Simulation summary

When the (100) surface of GaAl2N2As (I-4m2) (10.1 Å film) is calculated with r2SCAN meta-GGA, the density of electronic states g(E) within roughly 0.2 eV on either side of the Fermi level is 0.100 states/eV per atom.
We ran DFT (PBEsol) on the (001) face of rock-salt indium nitride (14.0 Å thick film) (remark: doubtful) and found that its work function Φ is 4.33 eV.
We ran HSE06 hybrid DFT on orthorhombic Zr3SiO8 (Cmmm) and found that its calculated largest spacing between adjacent energy levels near the Fermi level is 4.094 eV and its calculated HOMO-LUMO gap is 4.094 eV.
When monoclinic yttrium lutetium chloride (YLuCl6) (C2) is calculated with PBE+D3(BJ), the volume is 29.5 A^3/atom.
When monoclinic indium aluminum sulfide (InAlS3) (Cc) is calculated with DFT (PBEsol), the volume is 23.7 A^3/atom.
When a neutral S vacancy (next to 1 P) in a sheet of Mn2PAsS6 (30-atom cell, from the pure elements) is calculated with DFT (PBE), the formation energy E_f is 0.73 eV.
When a two-dimensional structure of monoclinic copper gallium bromide (CuGaBr4) (P2/m) (3L) is calculated with r2SCAN meta-GGA, the VBM depth below vacuum is 5.34 eV.
When Sb2Se2Te (R-3m) is calculated with PBE+D3(BJ), the a-axis lattice constant is 4.109 Å and the lattice parameter c is 28.57 Å. As measured, it has a = 4.12, c = 29.5 Å (hexagonal, single crystal, approximate, end of single-phase solid solution range).
When a two-dimensional structure of monoclinic tantalum tin sulfide (TaSnS4) (P2/m) (2L) is calculated with DFT-LDA, the work function Φ is 5.87 eV.
When the (11-20) face of trigonal Zn2SeTe (P3m1) (8.3 Å thick film) is calculated with DFT-LDA, the surface formation energy is 0.36 J/m².
When orthorhombic MgIn intermetallic (Amm2) is calculated with DFT (PBE), the volume is 24.4 A^3/atom. When MgIn (P4/mmm) is measured, the volume is 23.03 Å³/atom (diffraction).
When a neutral Sn interstitial in Sn2Si3GeN8 (Pm) (28-atom cell, from the pure elements) is calculated with r2SCAN meta-GGA, the formation energy E_f is 3.70 eV.